DFT results

LiYOS in P3m1 by MACE-MPA-0 (machine-learned potential) => elastic modulus C44 14.87 GPa, Poisson's ratio (Voigt–Reuss–Hill average) 0.348, isotropic aggregate V_P 5.837 km/s, S-wave velocity of the polycrystalline material 2.821 km/s, Debye temperature from elastic wave velocities 359.4 K
Ga6Na3K in I4mm, pressure: 3 GPa by LDA => D(E) averaged from about 0.2 eV below to about 0.2 eV above E_F 0.069 states/eV per atom
WTaS4 in Cm by optB86b-vdW => D(E) averaged from about 0.2 eV below to about 0.2 eV above E_F 0.417 states/eV per atom
BiTaSb2O10 in Pm by PBE => mean distance d_avg of the 2 nearest atoms from the Sb site 1.948 Å
L10 PtCo in P4/mmm, spin polarization neglected by r²SCAN => D(E) averaged from about 0.4 eV below to about 0.4 eV above E_F 1.994 states/eV per atom
iridium (Ir) by GFN1-xTB (tight binding) => volume 15 Å3/atom; vs experiment: volume = 14.15 Å³/atom (diffraction)
SnSi4C5 in P3m1 by PBE => formation energy 0.1 eV per atom
IrAl6 in I4/mmm by PBEsol => D(E) averaged from about 0.2 eV below to about 0.2 eV above E_F 0.341 states/eV per atom
GaInTe2 in I222 by PET-MAD-S 1.6 (machine-learned potential) => volume 31 Å3/atom
SnSi4C3Ge2 in R3m by r²SCAN+rVV10 => formation energy 0.1 eV per atom
LCO (LiCoO2) in P63mc by r²SCAN (remark: doubtful: it includes the strain energy of another functional's geometry) => formation energy -1.8 eV per atom; vs experiment: LiCoO2 (R-3m): formation enthalpy = -679.6 kJ/mol, or -1.761 eV/atom (powder, 300 K)
metacinnabar (mercuric sulfide) by CHGNet 0.3.0 (machine-learned potential) => volume 27 Å3/atom; vs experiment: volume = 25.05 Å³/atom (diffraction)
TiTaO4 in Cmmm by MACE-MPA-0 (machine-learned potential) => formation energy -3.0 eV per atom
α-NaFeO2-type lithium nickelate, -0.75% equibiaxial strain in (0001) by PW91 (remark: doubtful: the average over energy may be far from the value at the Fermi level itself, and can even change the other way) => D(E) averaged from about 0.2 eV below to about 0.2 eV above E_F 0.602 states/eV per atom
PbSiC2 in P3m1 by PET-MAD-S 1.6 (machine-learned potential) => compression modulus 146 GPa
delafossite LuAgO2 in R-3m, +1% uniaxial strain along [11-20] by PBEsol => ε_s 11
NbBiPb2O6 in Amm2, in the Ba2BiNbO6 lattice by HSE06@PBE => theoretical direct band gap 2.723 eV
purple plague (AuAl2) in Fm-3m by EAM (force field) => volume 20 Å3/atom; vs experiment: volume = 18.00 Å³/atom (diffraction)
Ru2LaRbO6 in P4/mmm by PBE => net magnetization 0.1 Bohr magnetons per atom
AlScLa2O6 in I4/m, +2% equibiaxial strain in (001) by PBEsol => theoretical direct band gap 3.663 eV
gallium(III) nitride (GaN) by PBE0 => theoretical direct band gap 4.132 eV; vs experiment: band gap = 3.44 eV (2H, direct)
TiMn2 in P63/mmc, -2.4% biaxial strain in the (0001) plane by r²SCAN => D(E) averaged from about 0.4 eV below to about 0.4 eV above E_F 0.663 states/eV per atom, DOS spin polarization near E_F -16.56 %, maximum site-projected spin moment 3.288 Bohr magnetons, energy difference ΔE with respect to the unstrained lattice 11.42 meV/atom, average of the two in-plane principal stresses (tension taken as positive) -5.601 GPa
NiCo6Fe in Pm by PBEsol => volume 10 Å3/atom
MnBi4O8 in P63mc by PBE+U => maximum site-projected spin moment 4.490 Bohr magnetons